DFT results

Experiment gives Ga2O3 (alpha (corundum, rhombohedral), R-3c) an electron mass of 0.297 m_e (film, in the basal plane, infrared ellipsometry). When α-Ga2O3 (+2.4% uniaxial deformation along [11-20]) is calculated with vdW-DF-cx, the electron effective mass m* is 0.22 m0. We ran GGA-PBE on PbGeHf2O6 (P4/mmm) (remark: doubtful) and found that its electron effective mass m* is 0.28 m0. We ran rev-vdW-DF2 on Sr2AlBiO6 (Fm-3m, #225) and found that its electron effective mass m* is 0.18 m0. When ordered Sc0.75In0.25N (P21/m, #11) is calculated with r²SCAN, the electron effective mass m* is 0.46 m0. We ran LDA on BeCd4Zn3Te8 (Pm, #6) ((100) plane strained biaxially by -1%) and found that its electron effective mass m* is 0.10 m0. We ran GGA-PBEsol on calcite CaCO3 (R-3c) and found that its electron effective mass m* is 1.79 m0. When Rb2Cr2O7 (C2/c, #15) (-1.5% uniaxial deformation along [010]) is calculated with LDA (remark: doubtful), the electron effective mass m* is 5.74 m0. When YTaO4 (P-4m2, #115) (pressure: 3 GPa) is calculated with GGA-PBEsol (remark: doubtful), the electron effective mass m* is 0.65 m0. We ran GGA-PBEsol on Pb4Mg4S7Se (Cm) (+0.5% biaxial strain in the (100) plane) and found that its electron effective mass m* is 0.58 m0. We ran GGA-PBEsol on ordered Sc0.8In0.2N (R-3m, #166) and found that its electron effective mass m* is 0.36 m0. When LuNbO4 (P-4m2, #115) (pressure: 12 GPa) is calculated with r²SCAN (remark: doubtful), the electron effective mass m* is 0.65 m0. We ran GGA-PBE on matlockite-type SrFCl (P4/nmm, #129) ((001) plane strained biaxially by +1.2%) and found that its electron effective mass m* is 0.39 m0. We ran revTPSS on Na2HCl (R-3m, #166) and found that its electron effective mass m* is 0.54 m0. When ordered Cd0.25Zn0.75Se (R3m, #160) is calculated with GGA-PBE, the electron effective mass m* is 0.08 m0. We ran GGA-PBE on K5RbS6 (Amm2) and found that its electron effective mass m* is 0.53 m0. When a sheet of MoS2 (+0.5% uniaxial strain along a shortest lattice vector) is calculated with LDA, the electron effective mass m* is 0.45 m0.